Calculated properties

Calculations on tetragonal WPtAg (space group P4/nmm, tetragonal) with HSE06 hybrid DFT yield a formation energy per atom of -0.13 eV per atom.
Calculations on tetragonal Pt4Pd3In (space group I4/mmm, tetragonal) with SevenNet-0 (machine-learned potential) yield a formation energy per atom of -0.23 eV per atom.
With PET-MAD-S 1.6 (machine-learned potential), we obtain for orthorhombic ordered Zr0.5Ti3.5CN (space group Imm2, orthorhombic) a formation energy per atom of -1.11 eV per atom.
With HSE06 hybrid DFT, we obtain for rhombohedral LaFeO3 (remark: doubtful: it includes the strain energy of another functional's geometry) a formation energy per atom of -2.68 eV per atom. As measured, LaFeO3 (Pnma) has a formation enthalpy of -1351 kJ/mol (compiled experimental thermochemistry).
Calculations on BaPtS6 (space group P-1) with MS2 (remark: doubtful: it includes the strain energy of another functional's geometry) yield a formation energy per atom of -0.62 eV per atom.
Calculations on monoclinic Pb3S2Se (space group C2/c, monoclinic) with DFT-LDA yield a formation energy per atom of -0.60 eV per atom.
Calculations on monoclinic BSF (space group P21/m, monoclinic) with RPA@r2SCAN yield a formation energy per atom of -1.56 eV per atom.
Calculations on tetragonal B7NP6 (space group I-4m2, tetragonal) with PET-OMat-S (machine-learned potential) yield a formation energy per atom of -0.34 eV per atom.